DFT results

At the revPBE level, a 2D slab of MoSSe shows a theoretical Eg (direct) of 1.492 eV.

According to LAK, Mn2OS [No. 187] (at a pressure of 10 GPa) has a theoretical band gap of 0.00 eV.

According to r2SCAN, La3Ni2B2N3 [I4/mmm] (-1.2% biaxial strain in the (001) plane) has a density of states within about 0.2 eV of the Fermi energy of 0.386 states/eV per atom, an E_strain of 3.409 meV atom⁻¹ and a mean in-plane stress (negative in compression) of -2.992 GPa.

At the r2SCAN+rVV10 level, AlGaIn2O6 [No. 8] shows a theoretical band gap of 2.14 eV.

At the PBE level, LaNiBN [P4/nmm] (+1.6% biaxial strain in the (110) plane) shows a density of states within about 0.2 eV of the Fermi energy of 0.445 states/eV per atom.

According to rigid-ion Morse (force field), ZrGe2SiO8 [Pmmm] has an average volume per atom of 10.1 Å^3/atom.

At the PBEsol level, Zn2Hg3Cd3Se8 [No. 35] shows a length of lattice vector a of 8.466 Å, a b lattice parameter of 8.467 Å, a lattice parameter c of 11.97 Å, a crystallographic density Dx of 6.587 g/cm³ and a mean nearest-neighbour distance of 2.526 Å.

According to PBE, NbTaHf2C4 [No. 12] ((001) biaxial strain, ε = -0.5%) has a largest Ta–ligand distance in the first coordination shell of 2.251 Å and an out-of-plane strain ε⊥ for the (001) orientation of 0.244 %.

According to PBE+D3(BJ), WAu2S4 [No. 111] (-3% axial strain in the [110] direction) (remark: doubtful) has an average high-frequency dielectric constant of 7.313 and an orientationally averaged refractive index in the long-wavelength limit of 2.704.

According to LDA, yttrium scandate [No. 161] has an average volume per atom of 12.2 Å^3/atom.

According to r2SCAN, Cs4HgNi3F12 [R-3m] has an average volume per atom of 17.0 Å^3/atom.

According to PBEsol, a sheet of LuNbN2Br2 (on the lattice of ScNbN2Br2) (remark: doubtful) has an ionization potential of 6.64 eV.

According to rev-vdW-DF2, AlSc3N4 [No. 47] has an average volume per atom of 10.7 Å^3/atom.

At the LDA (VWN) level, NiAs-type PtBi [P63/mmc] shows a density of states within about 0.2 eV of the Fermi energy of 0.506 states/eV per atom and a Fermi-surface average of vF of 8.408 10⁵ m/s.

According to GW (G0W0 from PBE), Mg2GeSiN4 [I-4] (at 10 GPa) has a theoretical Eg (direct) of 4.912 eV.

At the GLLB-SC level, Be3CdF8 [No. 12] shows a CBM effective mass of 0.73 m_e.

At the r2SCAN level, a 2D slab of gallium selenide (ε_biax = +2.4% in plane) shows an electron affinity (EA) of 4.07 eV.

According to PET-MAD-S 1.6 (machine-learned potential), In4GaAlP6 [Cm] has a bulk elastic modulus of 69 GPa.

At the PBE level, a sheet of VSe2 shows an electron affinity (EA) of 5.35 eV.

According to r2SCAN, CsCl-type ruthenium aluminide ((001) biaxial strain, ε = -3%) has a density of states within about 0.2 eV of the Fermi energy of 0.698 states/eV per atom, a Fermi-surface average of vF of 6.091 10⁵ m/s, an E_strain of 29.89 meV atom⁻¹ and a mean in-plane stress (negative in compression) of -12.13 GPa.

According to PET-OMat-S (machine-learned potential), SnPbSeTe [No. 123] has an average volume per atom of 31.8 Å^3/atom.

According to PBEsol, Ga5InAs6 [No. 156] has a formation enthalpy of -0.27 eV per atom.

At the LDA level, BaH2 [Pnma] (-2.4% uniaxial strain along [100]) shows a theoretical band gap of 2.19 eV.

Measurements on unstrained CuS2 (pyrite type, Pa-3) find a density of 4.24 g/cm³. Measurements on unstrained CuS2 (pyrite, Pa-3) find a = 5.79 Å. At the r2SCAN level, pyrite copper disulfide (-1% axial strain in the [111] direction) shows a length of lattice vector a of 5.774 Å, a crystallographic density Dx of 4.404 g/cm³, a mean nearest-neighbour distance of 2.155 Å, a shortest bond length from Cu to its first coordination sphere of 2.443 Å, a largest Cu–ligand distance in the first coordination shell of 2.455 Å and an avg. transverse strain εT of 0.256 %.

In the lab, unstrained AlSb (F-43m) shows a static permittivity of 11 (300 K). At the PBEsol level, wurtzite aluminum antimonide ((0001) biaxial strain, ε = -4.5%) (remark: doubtful) shows a static relative permittivity of 12.8.

At the PET-OMat-S (machine-learned potential) level, VZrO4 [No. 26] (remark: without LO-TO splitting) shows a top zone-centre optical mode of 919 cm⁻¹.

At the r2SCAN level, HfZrNb2N4 [Pmm2] (+2% biaxial strain in the (001) plane) shows a length of lattice vector a of 3.124 Å, a b lattice parameter of 5.625 Å, a lattice parameter c of 5.249 Å, a crystallographic density Dx of 9.210 g/cm³, a mean nearest-neighbour distance of 2.241 Å and a shortest bond length from Nb to its first coordination sphere of 2.247 Å.

According to PBEsol, BaSrRuO4 [I4mm] has a density of states within about 0.2 eV of the Fermi energy of 0.498 states/eV per atom and a spin polarisation in the vicinity of the Fermi level of 11.05 %.

At the r2SCAN level, NbSi5C6 [No. 156] ((0001) biaxial strain, ε = +1.6%) shows an average volume per atom of 11.3 Å^3/atom.

At the MS2 level, HfFeLa2S6 [No. 225] shows a directional harmonic mean hole mass ⟨1/mh*⟩⁻¹ of 2.549 m_e.

At the r2SCAN level, MnHg2VF10 [P21/c] shows a magnetic moment per atom of 0.43 μ_B/atom.

When Al2GaN3 (alloy, P63mc) is measured, the band gap is 4.87 eV (film, optical transmittance and reflectance). According to GW (G0W0 from PBE), Al2GaN3 [No. 71] has a theoretical band gap of 4.07 eV.